PBE predicts that ordered GaP₀.₆As₀.₄ (space group R3m, #160) has a CBM effective mass of 0.06 m0.
HSE06@PBE gives defect chalcopyrite cadmium gallium telluride (+0.75% axial strain in the [001] direction) a calculated VBM–CBM gap of 1.65 eV.
PET-OMAD-S (machine-learned potential) predicts that Si₂Ge₂C (space group Cm, #8) has a Voigt–Reuss–Hill shear modulus of 66.20 GPa, an E_Hill of 164.8 GPa, a Poisson's ratio (Hill) of 0.245, a theoretical Vickers hardness (Hv, empirical model) of 9.996 GPa, a longitudinal acoustic velocity (polycrystalline average) of 6.761 km s⁻¹ and a transverse acoustic velocity vT in polycrystalline form of 3.930 km s⁻¹.
GFN1-xTB (tight binding) predicts that Ge (germanium) (space group R-3, #148) (at 8 GPa) has a volume of 20.2 Å^3/atom. In experiments on Ge (Fd-3m) at ambient pressure, the volume is 22.64 Å³/atom (298 K, diffraction).
PBE+D3(BJ) gives ordered MoTe₀.₅S₁.₅ (space group Cm, #8) a unit-cell edge length a of 25.90 Å, a lattice constant b of 3.231 Å, a cell parameter along the c axis of 5.559 Å, a crystallographic density Dx of 6.065 g cm⁻³, an average nearest-neighbor distance ⟨dNN⟩ of 2.450 Å and an angle β between the conventional lattice vectors a and c of 102.0 deg.
PBE gives NaCl-type tin(II) selenide a volume of 28.3 Å^3/atom. In experiments on it, the volume is 27.27 Å³/atom (diffraction).
LDA predicts that SnPbSeTe (space group R3m, #160) ((0001) in-plane biaxial strain of -2.4%) (remark: doubtful: so small a gap may close between the k-points) has a calculated VBM–CBM gap of 0.02 eV.
PBEsol gives niobium chromium germanide (NbCrGe) (space group P-62m, #189) a formation energy per atom of -0.33 eV atom⁻¹.
LDA predicts that CdZnSn4O10 (space group Amm2) (+2% biaxial strain in the (010) plane, other dimensions held) has a strain energy Es of 11.43 meV/atom and a ⟨σ∥⟩ (tension positive) of 6.622 GPa.
MACE-MPA-0 (machine-learned potential) gives ordered InAs₀.₆Sb₀.₄ (space group I-4m2, #119) a lowest optical-branch frequency at the BZ center (negative for an imaginary mode) of 37.07 cm^-1.
PET-OMAD-S (machine-learned potential) predicts that ordered In₀.₂Sc₀.₈N (space group R-3m, #166) has a volume of 11.4 Å^3/atom.
HSE06@PBE gives BN (space group F-43m) (+1% biaxial strain in the (001) plane) a calculated direct band gap of 10.32 eV. When BN (hexagonal (layered), P63/mmc) is measured, the smallest direct gap is 6.42 eV (film, 300 K, photocurrent excitation spectroscopy).
SevenNet-l3i5 (machine-learned potential) gives ordered Na₀.₅Li₀.₅TaO₃ (space group R3, #146) an elastic tensor component C44 of 19.32 GPa, a Poisson's ratio (Hill) of 0.314, a longitudinal acoustic velocity (polycrystalline average) of 4.426 km s⁻¹, a transverse acoustic velocity vT in polycrystalline form of 2.307 km s⁻¹ and a θD from elastic constants of 331.4 K.
rSCAN predicts that CsSrBr3 (space group Cm) (remark: doubtful) has a harmonic average of the effective mass of holes over crystal directions of 1.685 m0.
SevenNet-0 (machine-learned potential) predicts that ordered Ta₀.₅Nb₀.₅VO₅ (space group P4, #75) has a volume of 14.0 Å^3/atom.
PBEsol predicts that hafnium molybdenum vanadium oxide (HfMoV₂O₈) (space group P2, #3) has a volume of 11.9 Å^3/atom.
r2SCAN gives YAl₂ (yttrium dialuminide) (space group Fd-3m, #227) a formation energy per atom of -0.60 eV atom⁻¹. In experiments on it, the formation enthalpy is -160 kJ/mol (give or take 0.026, at 298 K, by high-temperature Calvet calorimetry).
PBEsol predicts that K₆OBr₄ (space group R-3c, #167) has a formation energy per atom of -1.65 eV atom⁻¹.
LDA gives B2 AlSc (space group Pm-3m, #221) ((001) in-plane biaxial strain of -1.5%) a calculated VBM–CBM gap of 0.00 eV.
PBEsol predicts that NbP (space group P-6m2) has a crystallographic density Dx of 6.605 g cm⁻³, an average nearest-neighbor distance ⟨dNN⟩ of 2.523 Å, a unit-cell edge length a of 3.292 Å, a cell parameter along the c axis of 3.319 Å and an avg. NN distance at the P site (6 neighbors) of 2.523 Å. Experimentally, NbP (β, I41md) has a density of 6.54 g/cm³ (X-ray).
PBE gives strontium iron copper oxide (Sr₂FeCuO₆) (space group Fm-3m, #225) (+2.4% axial strain in the [111] direction) a net magnetization of 0.34 μB/atom.
PBE+D3(BJ) gives 3R-MoSSe (space group R3m, #160) ((0001) in-plane biaxial strain of -2%) a strain energy Es of 11.88 meV/atom and a ⟨σ∥⟩ (tension positive) of -5.349 GPa.
PBE predicts that Hf3ZrO8 (space group P1) has a lowest optical-branch frequency at the BZ center (negative for an imaginary mode) of 114.6 cm^-1.
LDA predicts that ordered W₀.₅Mo₀.₅O₃ (space group P2₁/m, #11) (remark: doubtful: it includes the strain energy of another functional's geometry) has a formation energy per atom of -2.34 eV atom⁻¹.
PBE predicts that hafnium vanadium silicide (HfVSi) (space group F-43m, #216) has a lowest optical-branch frequency at the BZ center (negative for an imaginary mode) of 176.2 cm^-1.
GW (G0W0 from PBE) predicts that SnSSe (space group P63mc) (+1.6% biaxial strain in the (0001) plane, other dimensions held) has a calculated VBM–CBM gap of 1.16 eV. As measured, SnSSe (alloy, P-3m1) has a band gap of 1.59 eV (nanostructure, diffuse reflectance).
PET-MAD-S 1.6 (machine-learned potential) gives MgCu2-type W₂Zr (+2.4% axial strain in the [111] direction) a volume of 18.9 Å^3/atom. In the lab, unstrained W2Zr (Fd-3m) shows a volume of 18.51 Å³/atom (diffraction).
PBE predicts that a sheet of InScSeTe2 has an electron affinity (EA) of 5.11 eV.
r2SCAN+rVV10 gives PdLi3 (space group Pm-3m) (remark: doubtful) a mean Fermi velocity ⟨vF⟩ of 8.167 10⁵ m/s.
WC predicts that SrCaPI (space group P4/mmm) has a K0 of 41 GPa.
LAK predicts that Mn₄N (tetramanganese nitride) (space group P-43m, #215) (remark: doubtful) has an electronic density of states near the Fermi level (within about 0.2 eV) of 1.060 states/eV per atom.
PBE predicts that tungsten chromium oxide (WCr₃O₈) (space group Pm, #6) ((001) in-plane biaxial strain of -0.5%) has a unit-cell edge length a of 4.800 Å, a lattice constant b of 2.926 Å, a cell parameter along the c axis of 9.575 Å, a crystallographic density Dx of 5.776 g cm⁻³, an average nearest-neighbor distance ⟨dNN⟩ of 1.903 Å and a shortest O–neighbor distance in the first coordination shell of 1.845 Å.